PBE+D3 run on NbN (space group Fm-3m) finished: unit cell dimension a = 4.384 Å; vs observed: a = 4.391 Å (experiment quoted from Brauer)
GGA-PBE run on Mg7Si4O14(OH)2 (space group C2) finished: unit cell dimension a = 10.332 Å, b-axis length = 11.735 Å, c-axis lattice parameter = 5.727 Å, unit-cell angle β = 126.46 deg
AM05 run on cubic sodium molybdate finished: unit cell dimension a = 9.168 Å; vs observed: a = 9.12 Å (spinel)
HSEsol run on yttrium tetraboride (space group P4/mbm) finished: unit cell dimension a = 7.052 Å, c-axis lattice parameter = 3.986 Å; vs observed: a = 7.111, c = 4.017 Å
GGA-PBEsol run on half-Heusler TiNiSn (space group F-43m) finished: unit cell dimension a = 5.868 Å; vs observed: a = 5.941 Å (diffraction)
r2SCAN+rVV10 run on zincblende magnesium sulfide finished: unit cell dimension a = 5.647 Å; vs observed: a = 5.62 Å (zincblende)
r2SCAN+D3 run on orthorhombic calcium metatantalate finished: unit cell dimension a = 11.063 Å, b-axis length = 7.485 Å, c-axis lattice parameter = 5.340 Å; vs observed: a = 11.068, b = 7.505, c = 5.378 Å (diffraction, on the paper's own axes)
r2SCAN+rVV10 run on sillenite Bi12TiO20 finished: unit cell dimension a = 10.138 Å; vs observed: a = 10.176 Å (γ, bcc sillenite)
r2SCAN+D3 run on CuAu-I-type platinum manganese finished: unit cell dimension a = 2.819 Å, c-axis lattice parameter = 3.644 Å; vs observed: a = 2.827 Å (β1, primitive tetragonal, 50 at.% Pt, c/a = 1.298, X-ray diffraction)
vdW-DF3-opt2 run on body-centered cubic sodium finished: unit cell dimension a = 4.151 Å; vs observed: a = 4.282 Å (bcc, 293 K)
rev-vdW-DF2 run on cubic lanthanum oxide (space group Ia-3) finished: unit cell dimension a = 11.352 Å; vs observed: a = 11.38 Å (bixbyite type)
HSEsol run on Cu2MgSiS4 (space group Pmn2_1) finished: unit cell dimension a = 7.519 Å, b-axis length = 6.381 Å, c-axis lattice parameter = 6.139 Å; vs observed: a = 7.563, b = 6.448, c = 6.179 Å (single crystal, single-crystal X-ray diffraction, on the paper's own axes)